Computed values

Task: estimate the HSE06 result for tetragonal CaMg5Sb4 (I-4m2, no. 119).
Answer: calculated band gap 0.89 eV

Q: What does G0W0 with spin-orbit coupling give for rutile SnO2 (P42/mnm, no. 136)?
A: The calculated band gap is 3.41 eV.
Measurements on it find a band gap of 3.6 eV (300 K, optical).

Task: estimate the r²SCAN result for orthorhombic Si2ON2 (Cmc21, no. 36).
Answer: calculated band gap 5.61 eV

Task: estimate the r2SCAN+rVV10 result for triclinic BaAl2TeI6 (P1, no. 1).
Answer: calculated band gap 3.29 eV

Task: estimate the DD-r2SCANH with spin-orbit coupling result for half-Heusler HfPtSn.
Answer: calculated band gap 1.19 eV

Task: estimate the DD-r2SCANH with spin-orbit coupling result for orthorhombic Cs2AuP (Cmcm, no. 63).
Answer: calculated band gap 1.54 eV

Task: estimate the rev-vdW-DF2 result for orthorhombic SnIBr (Pnma, no. 62).
Answer: calculated band gap 2.22 eV

Q: What does DD-r2SCANH with spin-orbit coupling give for cubic Li2AgSb (F-43m, no. 216)?
A: The calculated band gap is 0.76 eV.

Task: estimate the G0W0 with spin-orbit coupling result for rhombohedral CsBrF6 (R-3, no. 148).
Answer: calculated band gap 7.16 eV

Q: What does HSE06 give for tetragonal AgAlSiSe4 (I-4, no. 82)?
A: The calculated band gap is 3.10 eV.

Task: estimate the HSE06 result for KCuSe (P63/mmc).
Answer: calculated band gap 1.35 eV

Task: estimate the GW (G0W0 from r2SCAN) result for trigonal AgZr2S3Cl3 (P31m, no. 157).
Answer: calculated band gap 3.36 eV